GW (G0W0 from HSE06) predicts that scheelite-type barium tungstate (I4_1/a) (-1% (001) biaxial strain) has a computed electronic band gap of 7.54 eV.
r2SCAN gives WPdPt (Cmcm) (+3.6% (100) biaxial strain) a longest W–neighbour distance in the first coordination sphere of 2.848 angstrom and an out-of-plane strain normal to (100) of -1.879 %.
PET-OMat-S (machine-learned potential) gives Cd3Zn4Se7 (R3) an atomic volume of 26.1 A^3/atom.
PBEsol predicts that TiNb2Ga (P4/mmm) has a formation energy of -0.27 eV atom⁻¹.
r²SCAN+SOC gives CuNb2Sb3 (P-4m2) (uniaxial [001] strain of +1.5%, laterally clamped) a density of states within about 0.2 eV of the Fermi energy of 0.567 states/eV per atom, a strain energy per atom of 3.207 meV per atom and a tension-positive uniaxial stress of 3.318 GPa.
PBEsol gives Zr2CoNi (P2_1/m) (-1% (001) biaxial strain) a density of states within about 0.2 eV of the Fermi energy of 0.849 states/eV per atom, a strain energy per atom of 1.703 meV per atom and a mean biaxial stress (tension positive) of -1.653 GPa.
Experiment gives HgBr2 (Cmc21) a formation enthalpy of -40.5 kcal/mol (298 K). vdW-DF3-opt1 predicts that mercuric bromide (HgBr2) (P3m1) has a formation energy of -0.69 eV atom⁻¹.
PET-MAD-S 1.6 (machine-learned potential) predicts that LaTeF (P6_3/mmc) has a softest optical mode frequency at q = 0 (negative if unstable) of 69.76 cm⁻¹, a κl,avg (300 K) of 4.536 W m-1 K-1, an in-plane (⊥ c) lattice thermal conductivity at room temperature of 4.562 W m-1 K-1, a lattice thermal conductivity in the c direction at room temperature of 4.485 W m-1 K-1 and an average lattice thermal conductivity of the isotopically pure crystal at room temperature of 4.626 W m-1 K-1.
MS-PBEl gives CaAgI5Br (P1) a density of states within about 0.2 eV of the Fermi energy of 0.424 states/eV per atom.
PBEsol gives Y2SbO2 (I4/mmm) a density of states within about 0.2 eV of the Fermi energy of 0.131 states/eV per atom, a modulus of rigidity (Hill average) of 38.74 GPa, a modulus of elasticity (Hill average) of 99.99 GPa, an elastic modulus C11 of 152.9 GPa, an elastic modulus C12 of 69.44 GPa and an elastic modulus C13 of 39.35 GPa.
rVV10 predicts that ZrVI6 (P-31m) (remark: not the ground state) has a maximum site-projected spin moment of 2.514 μB.
SG4 gives Sb2AlP2As (P-3m1) an atomic volume of 20.1 A^3/atom.
HSE06 gives LaRu2Si2N (I4/mmm) (remark: without LO-TO splitting) a highest-frequency Γ mode without LO–TO splitting of 982 cm⁻¹.
PBEsol gives YScAl2N4 (C2/m) (+1.2% (010) biaxial strain) a softest optical mode frequency at q = 0 (negative if unstable) of 175.9 cm⁻¹, a mean high-frequency relative permittivity of 8.165 and an orientationally averaged refractive index in the long-wavelength limit of 2.857.
r2SCAN gives Pt2CuAl3 (P-3m1) a formation energy of -0.81 eV atom⁻¹.
mBEEF predicts that VPd3Se4 (P-43m) has a computed electronic band gap of 0.00 eV.
vdW-DF2 predicts that Ba2Sn (I4/mmm) has a formation energy of -0.44 eV atom⁻¹.
PBEsol predicts that Ag2HgGeS2Te2 (C2) (-4.5% uniaxial strain along [010], other dimensions held) (remark: without LO-TO splitting) has a highest-frequency Γ mode without LO–TO splitting of 367 cm⁻¹.
Experimentally, unstrained InVO4 (Cmcm) has a highest zone-centre phonon of 918 cm⁻¹ (Raman). r2SCAN predicts that orthorhombic indium vanadate (under uniaxial strain of -1.6% in the [100] direction) (remark: without LO-TO splitting) has a highest-frequency Γ mode without LO–TO splitting of 943 cm⁻¹.
Experiment gives unstrained GaN (hexagonal, P63mc) a band gap of 3.5 eV (0 K). B3LYP gives wurtzite GaN (P63mc) (+1.2% uniaxial strain along [1-100]) a computed direct band gap of 3.488 eV.
PBEsol predicts that TaNb4 (I4/mmm) has a ρ(300 K) of 18.6 μΩ cm.
PBEsol gives Ca2AlSi3 (Imm2) a ρ(300 K) of 37.4 μΩ cm.
PET-MAD-S 1.6 (machine-learned potential) predicts that Mg5S2Se2Te (R3m) has an atomic volume of 26.1 A^3/atom.
PBEsol gives ZnHg3SeTe3 (R3m) an elastic modulus C44 of 12.60 GPa, a VRH Poisson's ratio of 0.347, an isotropic aggregate VP of 2.967 km/s, a transverse sound velocity vt of the polycrystalline aggregate of 1.435 km/s and a Debye temperature from elastic constants of 152.4 K.
MS2 gives CdSc2ZrO (P4/mmm) a density of states within about 0.2 eV of the Fermi energy of 0.534 states/eV per atom.
PBEsol gives La2Ni8PtSi (Immm) a softest optical mode frequency at q = 0 (negative if unstable) of 66.12 cm⁻¹.
MACE-MPA-0+D3(BJ) (machine-learned potential) predicts that Cd3Hg2Se5 (I-4m2) (+2% uniaxial strain along [100]) has a strain energy per atom of 1.051 meV per atom and a tension-positive uniaxial stress of 0.571 GPa.
PBEsol gives La3CoSn (Pm-3m) (+1.6% biaxial strain in the (111) plane, other dimensions held) a softest optical mode frequency at q = 0 (negative if unstable) of 58.38 cm⁻¹.
r²SCAN+D3(BJ)-ATM gives Zr2TaNbO8F2 (P2) (+0.75% biaxial strain in the (001) plane) an atomic volume of 13.3 A^3/atom.
Experimentally, Ta2Co (I4/mcm) has a volume of 15.49 Å³/atom (diffraction). EAM (force field) predicts that Ta2Co (I4/mcm) has an atomic volume of 15.7 A^3/atom.
PBEsol gives TaZnNi (P6_3/mmc) (remark: without LO-TO splitting) a highest-frequency Γ mode without LO–TO splitting of 238 cm⁻¹.
HSE06+D3 predicts that antimony trifluoride (SbF3) (Cmcm) has a computed direct band gap of 5.167 eV.